Calculated properties

Task: estimate the r²SCAN result for SSe2TeW2 (No. 156) (P3m1 ordering, 10% unlike pairs) (remark: doubtful: it includes the strain energy of another functional's geometry).
Answer: ΔE relative to the P3m1 ordered structure (0% unlike pairs) 4.752 meV per atom

Q: What does revPBE give for ordered Mg0.5Cd0.5Te (No. 123) (uniaxial strain ∥ [001]: -1.5%)?
A: The electronic DOS in a window of about ±0.2 eV centered on the Fermi energy is 0.215 states/eV per atom and the mean Fermi speed is 4.498 10⁵ m/s.

Q: What does DFT-LDA give for InBi (P63/mmc)?
A: The mean atomic volume is 30 Å³/atom.
As measured, InBi (P4/nmm) has a volume of 29.88 Å³/atom (diffraction).

Q: What does r²SCAN give for FeNi2Pd (No. 160) (uniaxial strain ∥ [0001]: -2%)?
A: The electronic DOS in a window of about ±0.2 eV centered on the Fermi energy is 1.002 states/eV per atom, the mean Fermi speed is 3.144 10⁵ m/s, the spin polarization around the Fermi energy is -72.20 %, the largest on-site spin moment is 3.045 Bohr magnetons, the strain energy per atom is 4.549 meV per atom and the axial stress under uniaxial loading (tensile positive) is -5.625 GPa.

Q: What does GGA-PBEsol give for SbSn (No. 53) (-1% (001) biaxial strain)?
A: The mean atomic volume is 27 Å³/atom.
In experiments on unstrained SbSn (Fm-3m), the volume is 28.79 Å³/atom (diffraction).

Q: What does GGA-PBEsol give for ordered Cd0.5Zn0.5Te (No. 156) (at 3 gigapascals)?
A: The volume change is -5.699 %.

Task: estimate the DFT-LDA result for CdO2Sn (No. 99) (with the lattice vectors of MgSnO2) (remark: doubtful).
Answer: directional harmonic mean hole mass ⟨1/m_h*⟩⁻¹ 1.069 m₀

Q: What does GGA-PBEsol give for CsMn2P2 (I4/mmm) (-1.6% biaxial strain in the (001) plane)?
A: The electronic DOS in a window of about ±0.2 eV centered on the Fermi energy is 0.670 states/eV per atom, the spin polarization around the Fermi energy is -59.10 %, the largest on-site spin moment is 1.726 Bohr magnetons, the strain energy per atom is 4.546 meV per atom and the ⟨σ_∥⟩ (tension positive) is -2.018 GPa.
As measured, unstrained CsMn2P2 (I4/mmm) has an ordered moment of 2.94 μB (for Mn, 3.5 K, neutron powder diffraction).

Q: What does SevenNet-0 (machine-learned potential) give for C15 TaV2 (Fd-3m) (-1.5% biaxial strain in the (001) plane)?
A: The mean atomic volume is 15 Å³/atom.
As measured, unstrained TaV2 (Fd-3m) has a volume of 15.29 Å³/atom (diffraction).

Q: What does RPBE give for ordered Sn0.5Si0.5As (No. 156)?
A: The electronic DOS in a window of about ±0.2 eV centered on the Fermi energy is 0.394 states/eV per atom and the mean Fermi speed is 5.664 10⁵ m/s.

Task: estimate the GGA-PBEsol result for Fe3Co2Ni2 (Cm) (+4.5% biaxial strain in the (010) plane, other dimensions held).
Answer: average nearest-neighbour interatomic distance 2.426 Å, minimum distance from Ni to its nearest neighbors 2.418 Å and maximum distance from Ni to its first-shell neighbors 2.904 Å

Task: estimate the DFT-LDA result for ordered RuGe0.25Si0.75 (No. 146) (remark: doubtful: it includes the strain energy of another functional's geometry).
Answer: E_form -0.6 eV/atom